First-principles data

CuAg3Cd2Ge2S4Se4 (space group C2) | PET-OMat-S (machine-learned potential) | atomic volume 24.5 Å3/atom
CuNbPd6 (space group P4/mmm, no. 123), Cu_Pd⁰ defect (next to 4 Cu and 8 Pd), 32-atom cell, chemical potentials of the pure elements | r²SCAN+rVV10 | formation energy E_f 0.05 eV
Co2CuRu (space group I-4m2, no. 119) | DFT-PBEsol (remark: doubtful) | frequency of the lowest Γ-point optical mode (negative values denote imaginary frequencies) 196.8 1/cm
NaO (space group Cmce), neutral F interstitial, 32-atom cell, O-rich | MS-PBEl (remark: doubtful: it includes the strain energy of another functional's geometry) | formation energy E_f -1.96 eV
Au6CoGa6Ni2 (space group R3, no. 146) | BEEF-vdW | electronic density of states near the Fermi level (within about 0.4 eV) 0.487 states/eV per atom
(100) Cs4O4Rh surface (space group I4/m, no. 87), film 12.9 angstroms in thickness | DFT-HSE06 (remark: not the ground state) | mean nearest-neighbor separation 2.309 Å | film thickness (nucleus to nucleus) 12.49 Å | minimum atomic pair distance r_min 1.876 Å
In5P3As2 (space group C2/m), Se substituting for P (site 2 of 2), 1 in 9 | DFT-r2SCAN | electronic density of states near the Fermi level (within about 0.4 eV) 0.416 states/eV per atom
Ti2SiMoC4 (space group P3m1) | vdW-DF2 | electronic density of states near the Fermi level (within about 0.4 eV) 0.409 states/eV per atom
S8Se2Sn5 (space group C2/m, no. 12), atomically thin sheet, 1 monolayer | rVV10 | conduction band minimum below the vacuum level 5.51 eV
O4TiV (space group Pmc21, no. 26) | rSCAN | highest spin moment of any atom 1.022 μB
MnSe (space group P4/nmm), Sb substituting for Mn, 1 in 16 | DFT-HSE06 | total spin moment ms of the cell 4 μB | highest spin moment of any atom 4.300 μB
Ga5PtRh4 (space group P4/mmm, no. 123), C_i⁰ defect, 40-atom host supercell | SOGGA | electronic density of states near the Fermi level (within about 0.4 eV) 0.349 states/eV per atom
(110) Au3Bi2In2 surface (space group C2/m, no. 12), film 4.1 angstroms in thickness | optB88-vdW (remark: doubtful: it includes the strain energy of another functional's geometry) | surface energy γ 0.71 J m-2
nickel pyrophosphate (space group C2/m, no. 12) | DFT-HSE06 (remark: not the ground state) | cell length a 6.436 Å | lattice parameter b 8.268 Å | lattice constant c 4.476 Å
AgMg4Pt2 (space group R-3m, no. 166), H_i⁰ defect, 28-atom host supercell | DFT-HSE06 | electronic density of states near the Fermi level (within about 0.4 eV) 0.285 states/eV per atom
(100) Fe3Ni2Pt4 surface (space group C2/m, no. 12), film 7.8 angstroms in thickness | MACE-MPA-0 (machine-learned potential) | surface energy γ 2.09 J m-2
(010) Pt2SnSr2 surface (space group C2/c, no. 15), film 8.9 angstroms in thickness | r²SCAN+SOC (remark: doubtful: it includes the strain energy of another functional's geometry) | surface energy γ 1.03 J m-2
Cl2Cs2F4Rh (space group I4/mmm, no. 139) | HISS | calculated highest occupied to lowest unoccupied eigenvalue gap 3.064 eV | highest spin moment of any atom 0.745 μB
scandium(III) selenide (space group R-3m, no. 166) | SevenNet-0+D3(BJ) (machine-learned potential) | compression modulus 38 GPa
(010) cesium metavanadate surface (space group Pbcm, no. 57), film 6.1 angstroms in thickness | HSEsol | calculated Eg 4.63 eV; vs experimental value: bulk CsVO3 (Pbcm): band gap 3.1 eV (powder, 295 K, diffuse reflectance)
WMo3ReS10 (space group Cm), sheet, 1 layer | rVV10 | formation energy -0.74 eV/atom
(10-10) F6MnPt surface (space group R-3, no. 148), film 4.5 angstroms in thickness | r²SCAN+rVV10 (remark: not the ground state) | highest spin moment of any atom 3.271 μB
C2Se2Ti3Zr (space group P3m1, no. 156), Se_i⁰ defect, 32-atom cell, chemical potentials of the pure elements | DFT-HSE06 (remark: doubtful: it includes the strain energy of another functional's geometry) | formation energy E_f 6.18 eV
NiAs-type AlP (space group P63/mmc), (11-20) surface, 8.9 Å film | DFT (LDA) | calculated Eg 0.00 eV; vs experimental value: bulk AlP (F-43m): band gap 2.45 eV (300 K, indirect absorption edge)
HfPdSn (space group P63mc, no. 186), Mo_Hf defect, substituted fraction x = 1/12 | rMS-RPBEl | electronic density of states near the Fermi level (within about 0.4 eV) 0.317 states/eV per atom
GeSi3 (space group P31m, no. 157), V_Ge⁰ defect (site 1 of 2), 72-atom host supercell | DFT-r2SCAN | calculated highest occupied to lowest unoccupied eigenvalue gap 0.000 eV
(101) In4Pd5Zr surface (space group P4/mmm, no. 123), film 13.0 angstroms in thickness | DFT-PBEsol | electronic density of states near the Fermi level (within about 0.2 eV) 0.493 states/eV per atom
(110) Pd3Ta2 surface (space group I4/mmm, no. 139), film 4.0 angstroms in thickness | DFT-PBEsol | calculated Eg 0.00 eV
(100) Ge2InPd7 surface (space group I4/mmm, no. 139), film 4.0 angstroms in thickness | rev-vdW-DF2 | calculated Eg 0.00 eV
Al3Co4Ni2Ti3 (space group P4mm, no. 99), Co_Ni⁰ defect (13-fold site), 48-atom host supercell | DFT-PBEsol (remark: doubtful) | total spin moment ms of the cell 0.386 μB | highest spin moment of any atom 0.212 μB
NiTaO4 (space group I41md), (100) surface, 9.8 Å film | HISS | highest spin moment of any atom 1.736 μB
Ag3Sb (space group P63/mmc, no. 194) | PBEsol+D3 | electronic density of states near the Fermi level (within about 0.4 eV) 0.283 states/eV per atom